Within PET-OMat-S (machine-learned potential), GeSi3O8 (P2/m) is found to have a cell volume per atom of 8.5 A^3/atom.
Within r2SCAN+rVV10, Ni5AlSe2 (I4/mmm) (+2.25% biaxial strain parallel to (001)) is found to have a cell volume per atom of 14.6 A^3/atom.
Within MACE-MPA-0 (machine-learned potential), Mg3Sc2O6 (R3m) is found to have a cell volume per atom of 12.5 A^3/atom.
Within DFT-PBEsol, SrCo2SiGe (I4mm) is found to have a cell volume per atom of 16.4 A^3/atom.
Within PET-MAD-S 1.6 (machine-learned potential), SrZn2Sb2 (P-3m1) (uniaxially strained by +1.2% along [1-100]) is found to have a cell volume per atom of 27.3 A^3/atom. Measurements on unstrained SrZn2Sb2 (P-3m1) find a volume of 27.06 Å³/atom (diffraction).
Sn3Pb3Se5Te (P3m1) was studied in MACE-MPA-0 (machine-learned potential), where its cell volume per atom equals 29.8 A^3/atom.
GaPbBi2 (Fm-3m) was studied in DFT-HSE06, where its cell volume per atom equals 28.7 A^3/atom.
Mg6BiSbN (F-43m) (+2% biaxial strain parallel to (001)) was studied in DFT-PBEsol, where its cell volume per atom equals 20.0 A^3/atom.
Pt2Si (P-62m) was studied in MACE-MPA-0 (machine-learned potential), where its cell volume per atom equals 14.8 A^3/atom. When Pt2Si (I4/mmm) is measured, the volume is 15.49 Å³/atom (diffraction).
Ca4FeNi2C5 (C2/m) (-1.5% biaxial strain parallel to (001)) was studied in DFT-HSE06 (remark: not the ground state; doubtful: the run may have ended in a false, metastable or unconverged electronic or spin state), where its cell volume per atom equals 16.0 A^3/atom.
rock-salt quicklime (Fm-3m) was studied in rigid-ion Morse (force field), where its cell volume per atom equals 13.6 A^3/atom. As measured, it has a volume of 13.94 Å³/atom (298 K, diffraction).
WTiCSi (R3m) was studied in PET-MAD-S 1.6 (machine-learned potential), where its cell volume per atom equals 12.9 A^3/atom.